First-principles data

Sc<sub>3</sub>InAl<sub>2</sub>N<sub>6</sub> [C2] by PBEsol => mean atomic volume 10.5 A^3/atom
BaC<sub>2</sub> [P6/mmm] by PW91 => mean atomic volume 12.7 A^3/atom
PNbS<sub>4</sub> [I-4], -1% equibiaxial strain in (001) by SevenNet-l3i5 (machine-learned potential) => mean atomic volume 27.5 A^3/atom
LaLuNb<sub>2</sub>O<sub>8</sub> [C2] by SevenNet-l3i5 (machine-learned potential) => mean atomic volume 13.2 A^3/atom
rock-salt TmAs [Fm-3m] by PBEsol => mean atomic volume 23.3 A^3/atom; vs measured: volume = 23.28 Å³/atom (diffraction)
Au<sub>3</sub>Pd<sub>5</sub>Sn<sub>8</sub> [Pm] by PBEsol => mean atomic volume 20.6 A^3/atom
InAlSb2 [P3m1] by PBEsol => mean atomic volume 31.8 A^3/atom
Pt<sub>8</sub>In<sub>2</sub>Te [P4/mmm], -4.5% equibiaxial strain in (001) by PBEsol => mean atomic volume 16.4 A^3/atom